MoSeTe, neutral Te vacancy (site 2 of 2) in a sheet, 36-atom cell | optB88-vdW | calculated gap between filled and empty levels 0.041 eV
W4SeTe7 in Pm, neutral Te-on-W antisite (site 2 of 4), 24-atom cell | TASK | calculated gap between filled and empty levels 0.000 eV
FeCaP₂O₇ in P1̄, no. 2, neutral V_O (site 7 of 7), 44-atom cell | r2SCAN | calculated gap between filled and empty levels 0.592 eV
In2Ga3AlAs6 in P1, neutral As-on-In antisite (site 2 of 2), 24-atom cell | MS2 | calculated gap between filled and empty levels 0.066 eV
ordered WSe₀.₅Te₁.₅ in P3m1, no. 156, Ta_W (next to 3 Se and 3 Te), 25% Ta | rev-vdW-DF2 (remark: doubtful: the moment doesn't fit the electron count, so bands are partly filled on this k-mesh) | calculated gap between filled and empty levels 0.000 eV
GeSb2Te4 in R3m, S substituting for Te (next to 3 Sb), 1 in 16 | PBE | calculated gap between filled and empty levels 0.140 eV
InGa3Al2N6 in Cm, Mn substituting for Al (site 1 of 2), 25% Mn | HSE06 | calculated gap between filled and empty levels 1.359 eV | net spin moment of the cell 4 μB | largest spin moment on one atom 3.326 μB
ordered Ta₀.₅Nb₀.₅As in Imm2, no. 44, under +0.5% of biaxial strain in the (001) plane ({001} on the underlying tetragonal axes) | PBEsol+SOC | calculated gap between filled and empty levels 0.000 eV
WMo3Se2Te6 in P3m1, Al substituting for Mo (site 1 of 3), 11.1% Al | rVV10 | calculated gap between filled and empty levels 0.000 eV
chalcopyrite CuInSe2 in I-42d, Ti substituting for In, 25% Ti | PBE | calculated gap between filled and empty levels 0.000 eV
Ge₄S₂SeTe in Pm, no. 6, Ga_Ge (next to 2 S and 1 Se), 12.5% Ga | rev-vdW-DF2 | calculated gap between filled and empty levels 0.000 eV
SnPb₄Se₄Te in R3m, no. 160, Br_Se (site 3 of 4), 25% Br | r2SCAN | calculated gap between filled and empty levels 0.000 eV
Pt4TeS3Se4 in P3, neutral Se vacancy (site 2 of 2), 36-atom cell | rev-vdW-DF2 | calculated gap between filled and empty levels 0.000 eV
SnTiS₃Se in P3m1, no. 156, Bi_Sn, 1 in 4 | PBE+rVV10L (remark: doubtful: the moment doesn't fit the electron count, so bands are partly filled on this k-mesh) | calculated gap between filled and empty levels 0.000 eV
ordered Ge₀.₃₇₅Si₀.₆₂₅ in Amm2, no. 38, neutral V_Si (next to 4 Ge), 32-atom cell | r2SCAN | calculated gap between filled and empty levels 0.000 eV
Sc₂YN₃ in C2/m, no. 12 | LDA | calculated gap between filled and empty levels 0.000 eV
GaAlAs2 in P3m1, neutral As vacancy (site 5 of 6), 36-atom cell | HSEsol | calculated gap between filled and empty levels 0.000 eV
Ga4Te3Se in P3m1 | LDA | calculated gap between filled and empty levels 0.079 eV | calculated widest gap near the Fermi level 0.353 eV
sylvanite (AgAuTe₄), Mn_Ag, 1 in 4 | PBEsol (remark: doubtful: the moment doesn't fit the electron count, so bands are partly filled on this k-mesh) | calculated gap between filled and empty levels 0.000 eV
hexagonal GeSb4Te7 in P-3m1 | rVV10 | calculated gap between filled and empty levels 0.145 eV
FeAs2 in Pnnm, neutral Fe-on-As antisite, 24-atom cell | PBE | calculated gap between filled and empty levels 0.184 eV
Ga3AlAs3Sb in P3m1, Si substituting for Ga (site 3 of 3), 1 in 12 | PBE | calculated gap between filled and empty levels 0.000 eV
PdHfSi in Pnma, no. 62, neutral V_Hf, 24-atom cell | PBE | calculated gap between filled and empty levels 0.000 eV
Fe₂BiLaO₆ in R3, no. 146, Co_Fe (site 1 of 2), 1 in 6 | PBE | calculated gap between filled and empty levels 0.000 eV | calculated widest gap near the Fermi level 0.276 eV; vs lab value: undoped Fe2BiLaO6 (orthorhombic perovskite, Pnma): band gap 2.17 eV (ceramic, UV-Vis-NIR diffuse reflectance)